Simulation summary

compound  space group  case  functional  remark  result  experiment
MoAg  R-3m  -  DFT (PBEsol)  -  volume 16 Å³ per atom  -
NiAg3  P4/mmm  -  DFT (PBEsol)  -  average electron speed at the Fermi level 5.421 10⁵ m/s  -
ZnSe  -  under biaxial strain of +3.6% in the (001) plane  PBEsol0  -  calculated E_g 2.4 eV  unstrained ZnSe (zincblende, F-43m): band gap 2.67 eV
Al2B2N3Sb  Pmm2  -  rev-vdW-DF2  -  frequency of the lowest Γ-point optical mode (negative values denote imaginary frequencies) -450.4 1/cm  -
ordered Ta0.5Nb0.5As0.5P0.5  Imm2  under biaxial strain of -2.4% in the (100) plane  DFT (PBE)  doubtful: the k-mesh, or the interpolation on it, may be too coarse  near-Fermi-level density of states (DOS, window half-width ≈ 0.2 eV) 0.136 states/eV per atom  -
ordered Sc0.6Ga0.4N  C2/m  under biaxial strain of -2.25% in the (001) plane  MACE-MPA-0+D3(BJ) (machine-learned potential)  -  strain energy 15.09 meV atom⁻¹; direction-averaged in-plane stress σ_ip (positive for tension) -10.62 GPa  -
AuCu3-type LaSn3  -  -  DFT (PBEsol)  -  average electron speed at the Fermi level 6.297 10⁵ m/s; Voigt–Reuss–Hill shear modulus 33.16 GPa; Young's modulus (Voigt–Reuss–Hill average) 84.88 GPa; single-crystal elastic constant C11 94.85 GPa; single-crystal elastic constant C12 48.97 GPa; single-crystal elastic constant C44 42.44 GPa  Young's modulus 64 GPa (nanoindentation), C11 70.5 GPa (295 K, inelastic neutron scattering), C12 42 GPa (295 K, inelastic neutron scattering), C44 33.5 GPa (295 K, inelastic neutron scattering)
ordered CdS0.5Se0.5  P3m1  under biaxial strain of +1.5% in the (11-20) plane  DFT (PBEsol)  -  volume 27 Å³ per atom  -
Ca2PbSnO6  C2/m  -  MACE-MPA-0 (machine-learned potential)  -  volume 14 Å³ per atom  -
rock-salt PbSe  -  -  GW (G0W0 from PBE)  -  calculated E_g^dir 0.778 eV  smallest direct gap 0.29 eV (rocksalt, 300 K)
Cs4SnS4  P-43m  +1.2% biaxial strain in the (001) plane  HSE06@PBE  -  calculated E_g 3.4 eV  -
CoI2  C2/m  -  rVV10  doubtful: the cell's symmetry or starting geometry may have kept it from a lower structure  length of lattice vector a 14.13 Å; b lattice parameter 3.893 Å; c lattice constant 6.987 Å; crystallographic density D_x 6.070 g/cm3; nearest-neighbor distance averaged over all atoms 2.677 Å; conventional-cell β 117.1 deg  CoI2 (β): density 5.45 g/cm³ (298 K)
ReTe2  P6_3/mmc  -  DFT-LDA  -  calculated E_g 0.0 eV  -
Si3GeSn2  Imm2  -  DFT (PBE)  -  near-Fermi-level density of states (DOS, window half-width ≈ 0.2 eV) 0.086 states/eV per atom  -
VCoSi  F-43m  under biaxial strain of -1% in the (001) plane  DFT (PBEsol)  -  crystallographic density D_x 6.016 g/cm3; nearest-neighbor distance averaged over all atoms 2.313 Å; shortest Si–neighbor distance in the first coordination shell 2.313 Å; longest Si bond length in the first coordination shell 2.313 Å; strain component in the direction normal to (001) 0.836 %  -
HgZn2SeTe2  P3m1  -  Stillinger-Weber (force field)  -  Voigt–Reuss–Hill shear modulus 20.42 GPa; Young's modulus (Voigt–Reuss–Hill average) 54.25 GPa; single-crystal elastic constant C11 79.54 GPa; single-crystal elastic constant C12 38.53 GPa; single-crystal elastic constant C13 37.47 GPa; single-crystal elastic constant C33 87.81 GPa  -